Calculated properties

Cd₃SnS₄ (Cmmm); PBEsol+D3(BJ) (remark: doubtful: it includes the strain energy of another functional's geometry); formation energy: -0.63 eV atom⁻¹
VNb2TaS8 (Cmmm); r²SCAN; D(E) averaged from about 0.4 eV below to about 0.4 eV above EF: 0.454 states/eV per atom; spin polarisation of the electronic states near the Fermi level: 27.12 %; maximum spin magnetic moment on a single atom: 1.848 Bohr magnetons
Li₂RhGa (F4̄3m); r2SCAN+rVV10; V/N: 13.0 Å^3/atom [measured: volume 13.72 Å³/atom (diffraction)]
MgZnO₂ (Pmn2₁), uniaxially strained by -1.6% along [001]; HSE06; calculated band-gap energy: 3.38 eV [measured: Mg0.5Zn0.5O (alloy): band gap 4.5 eV (film, metastable solid solution)]
Ca₄SbB₃O₁₀ (Cm); MACE-MPA-0 (machine-learned potential) (remark: without LO-TO splitting); highest optical phonon frequency at Γ: 1307 cm⁻¹
Ta₂W₂MoN₅ (P3m1), +0.8% biaxial strain parallel to (0001); PBEsol; length of lattice vector a: 2.908 Å; c lattice constant: 14.21 Å; mass per unit volume: 14.29 g/cm³; mean NN distance: 2.186 Å; distance from tungsten to the closest atom in its first coordination shell: 2.159 Å; maximum first-shell bond length around tungsten: 2.205 Å
SrRu₂As₂ (I4/mmm), uniaxially strained by -3% along [100]; SevenNet-0 (machine-learned potential); lowest q = 0 optical phonon frequency ν_opt (minus sign if imaginary): 50.47 cm⁻¹
CdAgCu (Imma), +2% biaxial strain parallel to (010); MACE-MPA-0 (machine-learned potential); V/N: 17.9 Å^3/atom
FeNiB2 (I-4m2), -1.2% biaxial strain in the (001) plane; PET-OMat-S (machine-learned potential); V/N: 7.9 Å^3/atom
CsGeI₂Br (Pmmm), uniaxially strained by +1% along [100]; PBE; mh* (harmonic average over directions): 0.366 mₑ; elastic strain energy: 0.278 meV atom⁻¹; uniaxial stress (tension positive): 0.245 GPa
In₂AlSb₂As (P3m1); PBEsol; mass per unit volume: 5.186 g/cm³; mean NN distance: 2.660 Å; length of lattice vector a: 4.427 Å; c lattice constant: 10.85 Å; average Sb-site bond length (4 nearest neighbors): 2.734 Å
MnFeCo (P3m1), uniaxially strained by +2.4% along [112̄0]; PBEsol (remark: doubtful); V/N: 10.2 Å^3/atom
Al₂B₃N₄P (Imm2), under +1.12% shear between [001] and [100]; PBE; electron effective mass: 0.52 mₑ
SnGe6Si3 (Cm), +2.4% uniaxial strain along [100], other dimensions held; PBEsol; mean NN distance: 2.446 Å; distance from germanium to the closest atom in its first coordination shell: 2.420 Å; maximum first-shell bond length around germanium: 2.659 Å
Bi₂S₃ (R3̄m), +0.75% biaxial strain parallel to (0001); r2SCAN+D3(BJ); lowest q = 0 optical phonon frequency ν_opt (minus sign if imaginary): 40.85 cm⁻¹
MgSiN₂ (R3m); PBEsol; static dielectric constant κ: 9.4 [measured: MgSiN2 (Pna21): static permittivity 9.5 (powder)]
Fe₂CoPd₂ (I4mm); PBEsol; D(E) averaged from about 0.2 eV below to about 0.2 eV above EF: 0.796 states/eV per atom; spin polarisation of the electronic states near the Fermi level: -64.54 %; maximum spin magnetic moment on a single atom: 2.988 Bohr magnetons
wurtzite GaAs (P6₃mc), +3% biaxial strain parallel to (0001); MACE-MPA-0 (machine-learned potential); V/N: 24.9 Å^3/atom [measured: unstrained GaAs (F-43m): volume 22.59 Å³/atom (diffraction)]
AgHg₂GaS₄ (Pmn2₁); SevenNet-l3i5 (machine-learned potential); formation energy: -0.33 eV atom⁻¹
In3NPSb (P3m1); PBEsol; D(E) averaged from about 0.2 eV below to about 0.2 eV above EF: 0.195 states/eV per atom
CuAu-ordered Ga₂AsSb; PET-OMAD-S+D3(BJ) (machine-learned potential); incompressibility: 62 GPa
hcp Mg (P6₃/mmc), +1.5% biaxial strain parallel to (101̄0); PET-OMAD-S (machine-learned potential); V/N: 22.8 Å^3/atom [measured: unstrained Mg (P63/mmc): volume 23.24 Å³/atom (diffraction)]
Rb2Te (P63/mmc); PET-MAD-S 1.6 (machine-learned potential); V/N: 42.1 Å^3/atom
In2GaAlN4 (P1), P1 order with 56% unlike pairs; LDA (remark: doubtful: it includes the strain energy of another functional's geometry); formation energy: -0.60 eV atom⁻¹